In experiments on Fe2(SeO3)3 (P63/m), a = 7.872, c = 7.326 Å (single crystal, single-crystal X-ray diffraction). Calculations on hexagonal Fe2(SeO3)3 (P63/m) with HSE06+D3 (remark: D3 may have made this false) yield a lattice constant a of 7.838 angstrom and a c-axis lattice parameter of 7.304 angstrom.

When KMgF3 (Pm-3m) is measured, the highest zone-centre phonon is 456.7 cm⁻¹ (single crystal, infrared reflectivity at room temperature). Calculations on perovskite KMgF3 with vdW-DF-cx (remark: without LO-TO splitting) yield a top zone-centre optical mode of 454 cm⁻¹.

When YNiC2 (Amm2) is measured, a = 3.572, b = 4.507, c = 6.032 Å (single crystal, 320 K, single-crystal X-ray diffraction, on the paper's own axes). With vdW-DF-cx, we obtain for YNiC2 (Amm2) a lattice constant a of 3.557 angstrom, a b-axis lattice constant of 4.491 angstrom and a c-axis lattice parameter of 5.963 angstrom.

With r²SCAN0, we obtain for cubic KNbO3 a calculated lowest direct bandgap of 4.64 eV.

As measured, KCN (Fm-3m) has a formation enthalpy of -113 kJ/mol, or -0.39 eV/atom (298 K). Calculations on KCN (Pmmn) with vdW-DF2 yield a ΔHf of -0.55 eV/atom.

In experiments on ErPt3 (Pm-3m), a = 4.05 Å (ordered Cu3Au type). With optB86b-vdW, we obtain for L12 ErPt3 a lattice constant a of 4.070 angstrom.

In the lab, TiOs (Pm-3m) shows a volume of 14.61 Å³/atom (diffraction). With B3LYP, we obtain for B2 TiOs (Pm-3m) a volume of 15.0 Å³/atom.

Calculations on cubic spinel CdIn2O4 with vdW-DF-cx yield a calculated lowest direct bandgap of 1.07 eV.